Simulation summary

We ran optB88-vdW on magnesium ferrite (Imma) and found that its volume is 10.4 Å^3/atom. In experiments on MgFe2O4 (P4122), the volume is 9.98 Å³/atom (diffraction).

When Ni2Mo3O8 (P63mc) is calculated with r2SCAN, the volume is 10.8 Å^3/atom.